Computed values

VBr3 [P-1]; r2SCAN+U+rVV10; formation energy: -1.05 eV/atom; vs observed: VBr3 (R-3): formation enthalpy = -433.5 kJ/mol (298 K)
silica (SiO$_2$) [Ama2, No. 40]; DFT-PBE; theoretical smallest direct band-gap energy E$_g$,dir: 5.62 eV; vs observed: SiO2 (P42/mnm): optical gap = 8.75 eV (single crystal, 290 K, optical absorption threshold)
RbFeTe2O8 [C2/m]; r2SCAN+U; largest atomic magnetic moment: 3.97 μ_B; magnetisation μ$_{0M}$: 0.00 T; magnetic energy difference ΔE = E$_{other}$ − E$_{FM}$ (lowest-energy other order): -12 meV per magnetic atom
NaZnFeF$_6$ [P-31c, No. 163]; r2SCAN+U; formation energy: -2.71 eV/atom
LuMgTl (11-20) [P-62m, No. 189]; DFT-r2SCAN; E$_{surf}$: 1.12 J/m²
lithium metagermanate (Li$_2$GeO$_3$) [Aem2, No. 39]; DFT-PBE; net magnetic moment μ: 0.00 μ_B/atom
Ce2Fe9Al8 [R-3m]; DFT-PBE; formation energy: -0.28 eV/atom
Li$_5$Ta$_4$Ir$_9$Al$_2$ [R3m, No. 160]; DFT-PBE; mean atomic volume: 14.3 A^3/atom
AuBe2 [P-62m]; DFT-r2SCAN; mean atomic volume: 11.2 A^3/atom
GdCu$_2$ [P6/mmm, No. 191]; DFT-PBE; formation energy: -0.24 eV/atom
Ag2HgS2 [C2/m]; r2SCAN+D4; theoretical energy gap: 0.72 eV
K$_2$VO$_2$(AsO$_4$) [P2$_1$, No. 4]; DFT-r2SCAN; G: 10.2 GPa; Young's modulus: 26 GPa
GdHf$_3$H$_8$ [Pm-3m, No. 221]; DFT-r2SCAN; formation energy: -0.56 eV/atom
CsK2Ho(PO4)2 [P-3m1]; DFT-r2SCAN; theoretical density: 4.28 g cm⁻³; E$_{compound}$ − E$_{competing}$ phases: -8 meV/atom
Ba$_2$GeH$_4$ [Fmm2, No. 42]; DFT-HSE06; net magnetic moment μ: 0.00 μ_B/atom
Ra$_2$SnCl$_6$ [P31m, No. 157]; r2SCAN+rVV10; mean atomic volume: 29.2 A^3/atom